Calculated properties

PBEsol predicts that HfPtGe (P-62m) (at p = 2 GPa) has an average volume per atom of 16.5 Å3/atom.
r2SCAN predicts that Pt (Fm-3m) has an average volume per atom of 15.4 Å3/atom. In experiments on it, the volume is 15.09 Å³/atom (diffraction).
PET-MAD-S 1.6 (machine-learned potential) predicts that SnSi6C3 (Cm) (at 6 GPa) has an average volume per atom of 13.2 Å3/atom.
PBEsol gives Li₂BiVS₆ (R-3) an average volume per atom of 19.2 Å3/atom.
rigid-ion Morse (force field) predicts that Sr₂ZrTiO₆ (I4/m) (+1.5% (110) biaxial strain) has an average volume per atom of 13.3 Å3/atom.
PBEsol gives NiTi2S2Se2 (Cm) (-3% uniaxial strain along [100]) an average volume per atom of 16.2 Å3/atom.
BLYP predicts that CsCl-type RuSi (Pm-3m) has an average volume per atom of 13.5 Å3/atom.
PET-OMat-S (machine-learned potential) gives ZrTi₃Si₂Ge₂ (Pm) (-1.5% (001) biaxial strain) an average volume per atom of 16.1 Å3/atom.
PBE gives PbSiGe₂ (Pmm2) an average volume per atom of 27.5 Å3/atom.
PBEsol gives Cd3Mg4O7 (Imm2) (+0.5% uniaxial strain along [010]) an average volume per atom of 13.6 Å3/atom.
PBE gives ordered NiGe₀.₅Si₀.₅ (Pmc2₁) an average volume per atom of 13.0 Å3/atom.
PBE+U predicts that Ag₄NiO₃ (C2/c) has an average volume per atom of 15.2 Å3/atom.
PBE predicts that PtNi₅Al₂ (R-3m) has an average volume per atom of 12.1 Å3/atom.
PET-OMat-S (machine-learned potential) predicts that SbBN₂ (R3m) has an average volume per atom of 10.8 Å3/atom.
PBE gives WMoCo6 (P-6m2) (at 10 GPa) an average volume per atom of 11.1 Å3/atom.
r2SCAN gives W₃Mo₃PtAg (Pmmm) an average volume per atom of 15.6 Å3/atom.
PBE gives SnSiO4 (Cmmm) an average volume per atom of 10.2 Å3/atom.
PBEsol gives PdNiGe₂ (Pmc2₁) (-1.5% [010] uniaxial strain) an average volume per atom of 14.4 Å3/atom.
PBEsol predicts that La₅Si₅I₃ (C2/m) (-2% (001) biaxial strain) has an average volume per atom of 27.6 Å3/atom.
PBE gives ordered Al₀.₇₅In₀.₂₅N (C2/m) an average volume per atom of 9.7 Å3/atom.
rigid-ion Morse (force field) predicts that BaSrZr₂O₆ (Amm2) (-0.5% [001] uniaxial strain) (remark: doubtful) has an average volume per atom of 14.5 Å3/atom.
Stillinger-Weber (force field) predicts that wurtzite ZnSe (-1.5% (0001) biaxial strain) has an average volume per atom of 22.4 Å3/atom. As measured, unstrained ZnSe (P63mc) has a volume of 22.39 Å³/atom (diffraction).
PBEsol predicts that YGaAlN₃ (Cm) has an average volume per atom of 12.7 Å3/atom.
PBE+D3(BJ) predicts that zinc-blende GaSb (F-43m) has an average volume per atom of 28.8 Å3/atom.